DFT results

Within DFT (PBE), InGaN2 (space group P63mc) is found to have an average volume per atom of 13.1 Å^3/atom. Within PBE0, Ag<sub>2</sub>In<sub>2</sub>IClBr<sub>2</sub> (space group P4mm) is found to have a computed E<sub>g</sub> of 2.75 eV. Within DFT (PBEsol), Pb2SSe (space group P2/m) (+2% biaxial strain in the (010) plane, other dimensions held) is found to have an energy difference ΔE with respect to the unstrained lattice of 8.456 meV atom⁻¹ and an average in-plane stress (σ<sub>xx</sub> + σ<sub>yy</sub>)/2 (tensile > 0) of 2.396 GPa. Within r2SCAN meta-GGA, cubic lithium bismuthide (uniaxial [111] strain of -1.5%) is found to have an average volume per atom of 18.7 Å^3/atom. Experiment gives unstrained CsI (Pm-3m) a highest zone-centre phonon of 63.71 cm⁻¹ (measured phonon dispersion). Within DFT (PBEsol), CsI (space group Fm-3m) (-3% biaxial strain in the (001) plane) (remark: without LO-TO splitting) is found to have an ω<sub>max</sub>(Γ) of 78 cm⁻¹. Within DFT (PBEsol), Hf<sub>3</sub>SnO<sub>8</sub> (space group Pmm2) is found to have a computed E<sub>g</sub> of 2.75 eV. ZrNiSi<sub>2</sub> (space group Pmn2<sub>1</sub>) (-1.6% equibiaxial strain in (001)) was studied in MACE-MPA-0 (machine-learned potential), where its average volume per atom equals 14.1 Å^3/atom. Within DFT (PBE), YMn₈Zn₃ (space group I4₁/amd) is found to have a formation enthalpy of 0.14 eV atom⁻¹. TaWCo<sub>6</sub> (space group P4/mmm) ((001) plane strained biaxially by +1.6%, remaining dimensions unchanged) was studied in r2SCAN meta-GGA, where its mean density of states in a window of roughly ±0.2 eV centred on E<sub>F</sub> equals 0.887 states/eV per atom, its energy difference ΔE with respect to the unstrained lattice equals 11.06 meV atom⁻¹ and its average in-plane stress (σ<sub>xx</sub> + σ<sub>yy</sub>)/2 (tensile > 0) equals 9.540 GPa. Within SevenNet-l3i5 (machine-learned potential), spinel ZnSc<sub>2</sub>O<sub>4</sub> is found to have a frequency of the lowest Γ-point optical mode (negative values denote imaginary frequencies) of 109.9 cm⁻¹. Experiment gives MgY (Pm-3m) a bulk modulus of 42 GPa (Voigt average from measured stiffnesses). Within r2SCAN meta-GGA, MgY (space group P-6m2) is found to have a bulk modulus B of 35 GPa. Within DFT (PBEsol), SnSiGe<sub>2</sub> (space group I-42d) (-3% equibiaxial strain in (001)) is found to have a cell length a of 5.656 Å, a unit-cell parameter c of 11.87 Å, a crystal density of 5.110 g/cm3, an average nearest-neighbour interatomic distance of 2.441 Å, a d<sub>min</sub>(Si–first shell) of 2.388 Å and a distance from Si to its farthest first-shell neighbor of 2.388 Å. Within DFT-LDA, Pb<sub>4</sub>SiIBr<sub>3</sub> (space group P-43m) (remark: doubtful) is found to have a mean density of states in a window of roughly ±0.2 eV centred on E<sub>F</sub> of 0.355 states/eV per atom. A 2D sheet of GeSb<sub>2</sub>Se<sub>2</sub>Te<sub>2</sub> was studied in r2SCAN meta-GGA (remark: doubtful: it includes the strain energy of another functional's geometry), where its formation enthalpy equals -0.14 eV atom⁻¹. Within DFT-LDA, Si<sub>3</sub>Ge<sub>2</sub>Sn (space group P3m1) (+1.2% equibiaxial strain in (0001)) is found to have an energy difference ΔE with respect to the unstrained lattice of 3.511 meV atom⁻¹ and an average in-plane stress (σ<sub>xx</sub> + σ<sub>yy</sub>)/2 (tensile > 0) of 2.057 GPa. S (space group P3221) was studied in AM05 (remark: doubtful: it relaxed to a cell whose proportions differ from the given one's by over 8%), where its frequency of the lowest Γ-point optical mode (negative values denote imaginary frequencies) equals 73.28 cm⁻¹. AlB<sub>3</sub>N<sub>4</sub> (space group Imm2) was studied in PBE+rVV10L, where its computed E<sub>g</sub> equals 2.35 eV. Within DFT (PBEsol), Be<sub>5</sub>Sc (space group P6/mmm) (-0.5% equibiaxial strain in (0001)) is found to have a mean density of states in a window of roughly ±0.2 eV centred on E<sub>F</sub> of 0.286 states/eV per atom. V<sub>2</sub>RuFe (space group P4/mmm) (+1.6% equibiaxial strain in (100)) was studied in LAK (remark: doubtful), where its net spin moment equals 0.20 μ_B/atom. When unstrained Al (Fm-3m) is measured, the volume is 16.60 Å³/atom (diffraction). Within r2SCAN meta-GGA, dhcp aluminum (space group P6<sub>3</sub>/mmc) (+1% equibiaxial strain in (0001)) is found to have an average volume per atom of 16.1 Å^3/atom. In<sub>2</sub>AlAs<sub>3</sub> (space group I-4m2) was studied in PET-OMAD-S+D3(BJ) (machine-learned potential), where its average volume per atom equals 25.5 Å^3/atom. Within PET-OMat-S (machine-learned potential), AgCuSn<sub>2</sub> (space group P-6m2) is found to have a bulk modulus B of 60 GPa. Within r2SCAN meta-GGA, Ga<sub>5</sub>InN<sub>6</sub> (space group P3m1) ((0001) plane strained biaxially by +1%, remaining dimensions unchanged) is found to have an electron effective mass m* of 0.15 mₑ. Within RPBE, Zr<sub>2</sub>PtNi (space group P4/mmm) is found to have an average volume per atom of 18.0 Å^3/atom.